First-principles data

| Crystal | Space group | System | Method | Remark | Result | experimental value |
|---|---|---|---|---|---|---|
| trigonal In2B4PSb5 | P3m1 | - | vdW-DF-C09 | - | density of states N(E) averaged over approximately E_F ± 0.4 eV 0.306 states/eV per atom | - |
| Nb3B2 | P4/mbm | +2.4% biaxial strain in the (001) plane | DFT (LDA) | - | density of states N(E) averaged over approximately E_F ± 0.2 eV 0.282 states/eV per atom | - |
| trigonal CdZn2SeTe2 | P3m1 | +0.75% uniaxial strain along [11-20] | DFT (r2SCAN) | - | V/N 29 Å^3/atom | - |
| monoclinic BeAs2 | C2/c | at 12 GPa | DFT-PBEsol | - | V/N 17 Å^3/atom | - |
| tetragonal MgTaPd6 | P4/mmm | - | DFT (r2SCAN) | - | bulk modulus K 173 GPa | - |
| face-centered cubic Ar | - | - | r²SCAN+D3(BJ) | doubtful | a 5.296 Å; ρ 1.787 g cm⁻³; ⟨d_NN⟩ 3.744 Å; smallest first-neighbour distance of argon 3.744 Å; distance from Ar to its farthest first-shell neighbor 3.744 Å | a = 5.311 Å (fcc, 40 K), density 1.636 g/cm³ (solid) |
| rhombohedral PbBiSbB2O7 | R3 | on the lattice of BaBiSbB2O7 | DFT (r2SCAN) | - | conduction-band effective mass 0.63 m_e | - |
| cubic ordered PdSi1.5Ge0.5 | Pn-3m | - | DFT (r2SCAN) | - | heat of formation -0.1 eV per atom | - |
| CrVO4-type InVO4 | - | - | DFT-PBEsol | - | bulk modulus K 82 GPa | bulk modulus 69 GPa (powder, synchrotron X-ray diffraction in a diamond-anvil cell) |
| trigonal Sr2MgSe3 | P-3m1 | on the lattice of Sr2MgS3 | PET-OMAD-S (machine-learned potential) | - | second-order elastic constant C44 57.64 GPa; ν_VRH 0.309; longitudinal wave velocity of the polycrystalline aggregate 5.023 km s⁻¹; shear sound speed (polycrystalline) 2.640 km s⁻¹; θ_D from elastic constants 308.0 K | - |
| TiCu2Al | Fm-3m | - | GAM | - | density of states N(E) averaged over approximately E_F ± 0.2 eV 0.452 states/eV per atom; mean carrier speed at the Fermi energy 4.634 10⁵ m/s | - |
| ZrPo | P63/mmc | +1% uniaxial strain along [1-100] | PET-MAD-S 1.6 (machine-learned potential) | without LO-TO splitting | highest-frequency Γ mode without LO–TO splitting 165 1/cm | - |
| cubic CrBiO3 | Pm-3m | - | DFT (r2SCAN) | - | V/N 11 Å^3/atom | CrBiO3 (C2/c): volume 11.77 Å³/atom (80 K, diffraction) |
| Cu2ZnSiS4 | Pc | -4.5% biaxial strain in the (001) plane | r²SCAN-L | - | theoretical direct band gap 1.832 eV | unstrained Cu2ZnSiS4 (wurtz-stannite, Pmn21): smallest direct gap 3.48 eV (single crystal, E parallel to c, extrapolated to 0 K, piezoreflectance) |
| tetragonal double perovskite Sr2FeNbO6 | - | - | hybrid DFT (HSE06) | not the ground state; doubtful: the run may have ended in a false, metastable or unconverged electronic or spin state | maximum site-projected spin moment 0.939 μ_B | - |
| C4H16Cl4FeN2 | P21/c | at 2 GPa | rVV10 | - | lowest optical-branch frequency at the BZ center (negative for an imaginary mode) 34.35 1/cm | - |